DFT results

crystal & space group & system & method & remark & result & observed \\
\hline
Pb$_{2}$TaSnO$_{6}$ & #123 & at 2.5 gigapascals & r²SCAN+rVV10 & - & calculated band gap 0.00 eV & - \\
HfZrSn$_{2}$S$_{8}$ & #12 & - & DFT-PBE & - & hole mass (harmonic mean over directions) 0.744 m_e & - \\
Ag3Pd3Sn2 & Pmm2 & on the lattice of Ag3Cu3Sn2 & AM05 & - & density of states within about 0.2 eV of the Fermi level 0.366 states/eV per atom & - \\
2H-tin(IV) sulfide & #164 & under uniaxial strain of -2% in the [11$\bar{2}$0] direction & PBE+D3(BJ) & - & static dielectric constant 15.5 & unstrained SnS2 (P-3m1): static permittivity = 6.2 (along c, infrared reflectivity) \\
MnZn$_{3}$ & #123 & - & DFT (LDA) & - & volume 12.6 Å³/atom & MnZn3 (Pm-3m): volume = 14.38 Å³/atom (diffraction) \\
Sr$_{2}$NbRuO$_{6}$ & #87 & - & DFT-PBE & doubtful & density of states within about 0.4 eV of the Fermi level 0.299 states/eV per atom; spin polarisation near the Fermi level -55.38 % & - \\
ScAlO$_{3}$ (scandium aluminate) & #155 & -1.5% equibiaxial strain in (11$\bar{2}$0) & DFT-PBEsol & - & energy relative to the unstrained cell 5.545 meV/atom; mean in-plane stress, positive in tension -5.804 GPa & - \\
ReMo3S8 & P-6m2 & - & PBE+D3(BJ) & - & volume 17.1 Å³/atom & - \\
PdCoB$_{2}$ & #31 & - & DFT (LDA) & - & density of states within about 0.2 eV of the Fermi level 0.453 states/eV per atom & - \\
AlB2-type chromium diboride & #191 & - & SCAN & - & magnetic moment 0.62 μB/atom & - \\
BaAl$_{2}$HfO$_{6}$ & #155 & - & DFT-PBE & - & calculated smallest direct gap 3.251 eV & - \\
wurtzite GaBi & P63mc & - & DFT-PBEsol & - & shear modulus (Hill average) 21.55 GPa; Young's modulus (Hill average) 55.23 GPa; elastic constant C11 73.56 GPa; elastic constant C12 31.25 GPa; elastic constant C13 20.42 GPa; elastic constant C33 88.03 GPa & - \\